Calculated properties

KAgF5, (100) film, about 13 Å thick (on the ordered crystal's own axes), with Br for the outermost F by HSE -> calculated band gap 0.0 eV
ilmenite-type zinc metastannate by PBEsol+SOC -> calculated widest gap near the Fermi level 1.552 eV, calculated gap between filled and empty levels 1.552 eV; vs measured: optical gap = 3.7 eV (at an unstated temperature, by optical absorption)
orthorhombic Pt2B (Fddd, #70) by r²SCAN -> density of states within about 0.4 eV of the Fermi level 0.276 states/eV per atom
(100) tetragonal Ba2Y2Bi2S surface (I4/mmm, #139), film thickness 12.9 Å by r²SCAN -> mean distance to the nearest neighbour 2.955 Å, distance between the film's outermost nuclei 10.86 Å, shortest distance between two atoms 2.585 Å
cubic Y6Ga2O (Fm-3m, #225) by HSE (remark: doubtful: it includes the strain energy of another functional's geometry) -> energy of formation -0.9 eV/atom
tetragonal TaRh4Al5 (P4/mmm, #123) by r²SCAN -> energy of formation -1.0 eV/atom
tetragonal HfZrPd12In2 (I4/mmm, #139) by PET-OMat-S (machine-learned potential) -> shear modulus (Hill average) 62.81 GPa, Young's modulus (Hill average) 165.7 GPa, highest zone-centre vibration of the computed cell 194.2 cm⁻¹, energy of mixing from HfPd6In and ZrPd6In in the P4/mmm structure 0.081 meV/atom, Poisson's ratio (Hill average) 0.319, longitudinal speed of sound in a polycrystal 4.579 km/s
orthorhombic TaPtTe5 (Cmcm, #63), two-dimensional (2D) nanosheet, layer number N = 1 by r2SCAN+D3(BJ) -> energy of formation -0.3 eV/atom
Ruddlesden-Popper strontium orthotitanate (I4/mmm, #139), Br-on-O substitution (next to 1 Ti), substitution level 1/20 by HSE -> calculated widest gap near the Fermi level 3.330 eV, calculated gap between filled and empty levels 0.000 eV; vs measured: undoped Sr2TiO4 (I4/mmm): band gap = 3.25 eV (powder, photoelectrochemical photocurrent spectrum)
tetragonal Ti3Ru2Cu (P4/mmm, #123), Au-on-Cu substitution, substitution level 1/4 by HSE -> density of states within about 0.4 eV of the Fermi level 0.401 states/eV per atom
orthorhombic Cu3VSe2Te2 (Cmm2, #35), neutral vanadium-on-Te antisite defect, relative to the pure elements, supercell of 32 atoms by r²SCAN -> defect formation energy 4.3 eV
monoclinic MgLa2Y (C2/m, #12), neutral Mg-on-Y antisite defect, relative to the pure elements, supercell of 32 atoms by r2SCAN+SOC (remark: doubtful: it includes the strain energy of another functional's geometry) -> defect formation energy 0.1 eV